First-principles data

Ga₂EuTe₄ (No. 97) / DFT (PBE) / volume per atom: 32.7 A^3/atom
CrV₃SiB₄ (No. 59) / DFT (PBE) / volume per atom: 9.2 A^3/atom
GaCuGeS₄ (No. 82) / HSEsol / volume per atom: 20.0 A^3/atom
InFeCs₂F₆ (No. 225) / DFT (r2SCAN) / volume per atom: 19.2 A^3/atom
Pt₅EuH₃ (No. 183) / DFT (r2SCAN) / volume per atom: 14.0 A^3/atom
ZrGeTe (No. 129) / DFT (r2SCAN) / volume per atom: 23.9 A^3/atom; vs experimental value: volume = 21.42 Å³/atom (diffraction)
ReLi₂O₃ (No. 167) / DFT (r2SCAN) / volume per atom: 8.8 A^3/atom; vs experimental value: ReLi2O3 (R3c): volume = 8.79 Å³/atom (diffraction)
Th2VS5 (C2/c) / DFT (r2SCAN) / volume per atom: 21.7 A^3/atom
Al₂NiMgYLi (No. 63) / DFT (PBE) / volume per atom: 19.0 A^3/atom
ReCrBaO₆ (No. 216) / r2SCAN+U / volume per atom: 12.9 A^3/atom
BaNiF4 (Cmc21) / DFT (PBE) / volume per atom: 15.2 A^3/atom; vs experimental value: volume = 14.59 Å³/atom (296 K, diffraction)
Ga₂Fe (No. 122) / DFT (r2SCAN) / volume per atom: 14.1 A^3/atom
NiBr₂ (nickel dibromide) (No. 166) / r2SCAN+rVV10 / volume per atom: 23.3 A^3/atom; vs experimental value: volume = 24.21 Å³/atom (diffraction)
SnCuHf (No. 186) / DFT (PBE) / volume per atom: 18.7 A^3/atom
Ti₂GdNaO₆ (No. 31) / DFT (r2SCAN) / volume per atom: 11.1 A^3/atom
Mn₂Ba₂SbAs₃ (No. 44) / r2SCAN+rVV10 / volume per atom: 26.4 A^3/atom